DFT results

r2SCAN gives Sn13Co4Ca7 (P4/m) a net magnetic moment μ of 0.00 μB per atom. r2SCAN predicts that Hf4Ni3P8 (P-4m2) has a Hf 5d partial density of states at the Fermi level per eV per Hf atom of 0.23, a Ni 3d partial density of states at the Fermi level per eV per Ni atom of 0.38 and a P 3p partial density of states at the Fermi level per eV per P atom of 0.20. r2SCAN predicts that L12 Sn3La (Pm-3m) has an elastic constant C11 of 79.2 GPa, an elastic constant C12 of 49.3 GPa and an elastic constant C44 of 33.9 GPa. In experiments on it, the C11 is 70.5 GPa (295 K, inelastic neutron scattering), the C12 is 42 GPa (295 K, inelastic neutron scattering) and the C44 is 33.5 GPa (295 K, inelastic neutron scattering). r²SCAN+rVV10 gives C11H16N4O (P-1) an average Bader charge of C of 0.27 e, an average Bader charge of H of 0.09 e, an average Bader charge of O of -1.17 e and an average Bader charge of N of -0.81 e. r2SCAN gives La2MgAu3Sn4 (P-4m2) a reflectance (λ = 450 nm) of 53 %, a reflectance (λ = 550 nm) of 54 %, a reflectance (λ = 633 nm) of 54 % and a reflectance (λ = 650 nm) of 54 %. HSE06 gives CuRaLiF6 (P312) a calculated bandgap of 4.07 eV. r2SCAN predicts that CuZnS2O8 (P21/c) has a shear modulus μ of 39.1 GPa, a Young modulus of 99.1 GPa, a negative ratio of transverse to axial strain of 0.27, a crystal density of 3.87 g/cm³, a hydrostatic bulk modulus of 63.9 GPa and a universal anisotropy of 0.63. r2SCAN gives Ga10PdBa2 (I4/mmm) a reflectance (λ = 450 nm) of 58 %, a reflectance (λ = 550 nm) of 57 %, a reflectance (λ = 633 nm) of 57 % and a reflectance (λ = 650 nm) of 58 %.